Calculated properties

1. delafossite CuAlO2 (space group R-3m): PET-MAD-S 1.6 (machine-learned potential) volume 9.9 Å³/atom; vs measured: volume 10.04 Å³/atom (diffraction)
2. KSrCO3F (space group P-6m2), +0.75% uniaxial strain along [0001]: DFT (r2SCAN) volume 16.1 Å³/atom; vs measured: unstrained KSrCO3F (P-6m2): volume 16.07 Å³/atom (293 K, diffraction)
3. cubic ZrMg₄N₄ (space group P4̄3m, no. 215): PET-OMAD-S (machine-learned potential) volume 13.2 Å³/atom
4. AlF3 (space group Pm-3m): DFT (LDA) volume 11.4 Å³/atom; vs measured: AlF3 (R-3c): volume 10.92 Å³/atom (diffraction)